{"formula": "L12-ordered Cu3Ag", "xc": "WC", "average DOS within approximately ±0.2 eV of the Fermi level [states/eV per atom]": 0.308}
{"formula": "CoTi2O4", "sg": "Fd-3m", "xc": "PBEsol", "remark": "doubtful", "ΔEf [eV atom⁻¹]": -2.34}
{"formula": "Pt", "sg": "R-3m", "xc": "PET-OMat-S (machine-learned potential)", "volume [Å³/atom]": 15.7, "measured": "Pt (Fm-3m): volume = 15.09 Å³/atom (diffraction)"}
{"formula": "FeRhPdMn", "sg": "I-4m2", "case": "at 6 GPa", "xc": "PBEsol", "magnetic moment per atom [μ_B/atom]": 0.02}